We ran r²SCAN on Zr<sub>2</sub>Cu<sub>3</sub>Be<sub>14</sub> in No. 155 and found that its density is 4.34 g/cm³, its energy above competing phases is 15 meV/atom, its cohesive energy is 4.24 eV/atom and its states at Fermi level is 0.28 per eV per atom.
When GaSiSe in No. 166 is calculated with HSE06, the calculated band gap is 1.93 eV.
When Au<sub>3</sub>Cd<sub>4</sub> in No. 220 is calculated with r²SCAN, the formation energy is -0.17 eV per atom.
We ran HSE06 on Zn<sub>2</sub>FeO<sub>3</sub> in No. 36 and found that its formation energy is -1.51 eV per atom.
We ran r2SCAN+U on Na2NiTiO4 in P2/m and found that its formation energy is -2.30 eV per atom.
We ran r²SCAN on In<sub>2</sub>Cr<sub>6</sub>Se<sub>5</sub>S<sub>7</sub> in No. 44 and found that its volume is 21.6 Å³ per atom.
When Mn3S4 in Cmmm is calculated with r²SCAN, the volume is 18.1 Å³ per atom.
We ran r²SCAN on SnAs<sub>2</sub> in No. 205 and found that its magnetic moment is 0.00 μB per atom.
When alpha-MnS in Fm-3m is calculated with PBE, the largest atomic moment is 4.09 μB, the magnetisation is 0.00 T and the lead of parallel spins over the best other order is -135 meV per magnetic atom. As measured, it has an ordered moment of 5 μB (α, for Mn, 4.2 K).
When TiNbBe<sub>4</sub> in No. 216 is calculated with r²SCAN, the volume is 11.3 Å³ per atom.
When Rb2HgNiCl6 in C2/m is calculated with r2SCAN+rVV10, the density is 4.24 g/cm³, the energy above competing phases is 39 meV/atom and the cohesive energy is 3.04 eV/atom.
When ScPtZn in No. 194 is calculated with r²SCAN, the formation energy is -0.92 eV per atom.
We ran r²SCAN on CrSi<sub>2</sub> in No. 70 and found that its formation energy is -0.20 eV per atom. Measurements on CrSi2 (P6222) find a formation enthalpy of -80 kJ/mol (298 K).
When SrCdSi in P63/mmc is calculated with r²SCAN, the volume is 26.6 Å³ per atom.
We ran HSE06 on InGaS3 in Cmc21 and found that its calculated band gap is 2.77 eV. Measurements on InGaS3 (P61) find a band gap of 2.73 eV (imaging spectroscopic ellipsometry).
We ran r2SCAN+U on MnTiO<sub>2</sub>F<sub>4</sub> in No. 1 and found that its shear modulus is 58.8 GPa and its Young's modulus is 124 GPa.
When ZrPdSb in No. 62 is calculated with r²SCAN, the density is 8.97 g/cm³, the energy above competing phases is 29 meV/atom, the cohesive energy is 4.92 eV/atom and the states at Fermi level is 0.41 per eV per atom.
We ran PBE on Si<sub>7</sub>Sb in No. 121 and found that its volume is 21.9 Å³ per atom.
When Cs<sub>2</sub>TlBiF<sub>6</sub> in No. 164 is calculated with r²SCAN, the density is 4.84 g/cm³, the energy above competing phases is 110 meV/atom and the cohesive energy is 3.62 eV/atom.
We ran r²SCAN on CrFeNi2 in I4/mmm and found that its volume is 11.4 Å³ per atom.
We ran HSE06 on NaAl(CO<sub>3</sub>)<sub>2</sub> in No. 148 and found that its magnetic moment is 0.00 μB per atom.
We ran r2SCAN, harmonic on LaSbBr<sub>6</sub> in No. 143 and found that its lowest optical phonon at Γ (negative if imaginary) by r2SCAN is 39 cm⁻¹, its highest phonon at Γ without the LO shift by r2SCAN is 210 cm⁻¹, its lowest phonon among the waves that double the cell (negative if imaginary) by r2SCAN is 17 cm⁻¹, its most imaginary phonon (negative, or 0 if there is none) by r2SCAN is 0 cm⁻¹, its top of the phonon spectrum by r2SCAN is 228 cm⁻¹ and its mean phonon frequency by r2SCAN is 100 cm⁻¹.
We ran r²SCAN on Ag(HF2)F2 in C2/m and found that its formation energy is -1.29 eV per atom.
When monoclinic AlH2AsO5 in Cc is calculated with r2SCAN+rVV10, the calculated least direct gap is 4.83 eV.
When YAl2As in P4/mmm is calculated with r²SCAN, the formation energy is -0.70 eV per atom.
When anti-PbO-type CoSe is calculated with r2SCAN+rVV10, the magnetic moment is 0.00 μB per atom.
We ran r²SCAN on ScAu<sub>2</sub> in No. 139 and found that its formation energy is -0.87 eV per atom. Experiment gives it a formation enthalpy of -250.2 kJ/mol (high-temperature direct synthesis calorimetry).
When ZnTi(BO<sub>3</sub>)<sub>2</sub> in No. 148 is calculated with r²SCAN, the formation energy is -2.61 eV per atom.
When Pb2MgTeO6 in C2/m is calculated with r²SCAN, the magnetic moment is 0.00 μB per atom.
When monoclinic ScOF in No. 14 is calculated with r²SCAN, the volume is 11.4 Å³ per atom. In the lab, it shows a volume of 11.46 Å³/atom (diffraction).
When NbCd<sub>3</sub> in No. 221 is calculated with r²SCAN, the volume is 19.5 Å³ per atom. Experiment gives it a volume of 18.72 Å³/atom (diffraction).
When tetragonal RuCrSr3O7 in I4mm is calculated with r²SCAN, the formation energy is -2.50 eV per atom.